Compound, Space group, Case, measured, Theory, Remark, Result
Sc4Te3, R-3m, -, -, DFT-PBEsol, doubtful: the result may have an error that comes from the set-up or the analysis, average first-shell bond length around the Sc site 2.886 Å
Ni6CoMn, "P4/mmm, no. 123", uniaxially strained by -1% along [001], -, SevenNet-l3i5 (machine-learned potential), -, "strain energy per atom 0.470 meV atom⁻¹; uniaxial stress (+ tensile, − compressive) -1.341 GPa"
Ru6GaSn, P-6m2, -, -, DFT-PBEsol, -, ΔEf 0.2 eV atom⁻¹
MnP-type PtSi, -, -, volume 14.79 Å³/atom (diffraction), PET-OMAD-S (machine-learned potential), -, V/N 15 Å³/atom
TaNbO5, Pm, at 8 GPa, -, HSE06@PBE, -, calculated electronic band gap 4.5 eV
HfZrTi2Se8, C222, "-2.25% biaxial strain in the (010) plane, other dimensions held", -, PET-OMat-S+D3(BJ) (machine-learned potential), -, strain energy per atom 17.00 meV atom⁻¹; mean in-plane normal stress in the tension-positive convention -5.541 GPa
WTaSe4, -, free-standing 2D crystal, -, DFT-PBE, -, length of lattice vector a 3.405 Å; length of lattice vector b 5.903 Å; mean NN distance 2.568 Å; thickness d from the bottommost to the topmost atom 3.393 Å
HfMnPt, P-62c, -, -, DFT-PBE, -, magnetic moment 0.0 μB/atom